Calculated properties

r2SCAN+SOC gives Ga2Ru3Mo3 (R3m, #160) a ΔH_f of -0.2 eV atom⁻¹.
r2SCAN+D3(BJ) gives C32H34N2O2S2 (P-1) (at 3 GPa) a lowest zone-center optical phonon frequency (negative if imaginary) of 49.72 cm^-1.
DFT-PBEsol predicts that AlPS2Se2 (P1, #1) has a ΔH_f of -0.5 eV atom⁻¹.
DFT-r2SCAN gives Cu3Ag4Co (P3m1, #156) (-0.75% biaxial strain in the (10-10) plane) a density of states within about 0.2 eV of the Fermi energy of 0.383 states/eV per atom, a spin polarisation near the Fermi level of -28.15 %, a maximum local spin moment of 2.054 μ_B, an energy difference ΔE with respect to the unstrained lattice of 0.733 meV atom⁻¹ and a ⟨σ_∥⟩ (tension positive) of -1.120 GPa.
MEAM (force field) gives Ni12Fe3Mn (P4/mmm, #123) a Voigt–Reuss–Hill shear modulus of 88.09 GPa, a Hill-averaged Young's modulus of 227.7 GPa, a stiffness matrix element C11 of 271.9 GPa, a stiffness matrix element C12 of 137.9 GPa, a stiffness matrix element C13 of 138.2 GPa and a stiffness matrix element C33 of 273.9 GPa.
r2SCAN+D3(BJ) gives CO2 (Cmce, #64) (at 4 GPa) an a of 4.928 angstrom, a length of lattice vector b of 4.481 angstrom, a cell length c of 6.172 angstrom, a density of 2.145 g/cc and a ⟨d_NN⟩ of 1.158 angstrom. In the lab, CO2 (cubic, Pa-3) at ambient pressure shows a density of 1.56 g/cm³ (194 K).
DFT-r2SCAN gives Cd3S2Se (R3m, #160) a Voigt–Reuss–Hill shear modulus of 16.20 GPa, a Hill-averaged Young's modulus of 44.39 GPa, a stiffness matrix element C11 of 80.28 GPa, a stiffness matrix element C12 of 48.73 GPa and a stiffness matrix element C13 of 41.41 GPa.
DFT-HSE06 gives B2 AuTi (at 7.5 GPa) a density of states within about 0.2 eV of the Fermi energy of 0.472 states/eV per atom, a spin polarisation near the Fermi level of 13.88 % and a maximum local spin moment of 0.966 μ_B. As measured, AuTi (orthorhombic Pmma) at ambient pressure has an ordered moment of 0.15 μB (for Ti, neutron diffraction).
DFT-PBEsol predicts that In4ZnSb4S (R3m, #160) has a ΔH_f of -0.1 eV atom⁻¹.
DFT-r2SCAN predicts that orthorhombic PbCsBr3 has an a of 9.848 angstrom, a length of lattice vector b of 4.610 angstrom, a cell length c of 16.95 angstrom, a density of 5.006 g/cc and a ⟨d_NN⟩ of 3.117 angstrom. Experiment gives PbCsBr3 (Pnma) a = 8.206, b = 8.258, c = 11.757 Å (orthorhombic perovskite, 300 K, Pbnm setting, powder XRD, on the paper's own axes) and a density of 4.87 g/cm³ (orthorhombic, 300 K).
N12 predicts that KAl6 (Pm-3m) has a density of states within about 0.2 eV of the Fermi energy of 0.622 states/eV per atom, a Voigt–Reuss–Hill shear modulus of 5.31 GPa, a Hill-averaged Young's modulus of 15.13 GPa, a stiffness matrix element C11 of 62.85 GPa, a stiffness matrix element C12 of 18.03 GPa and a stiffness matrix element C44 of 0.75 GPa.
MACE-MPA-0 (machine-learned potential) predicts that ordered MgCo5As1.5P0.5 (C2, #5) (remark: without LO-TO splitting) has a highest-frequency Γ mode without LO–TO splitting of 372 cm^-1.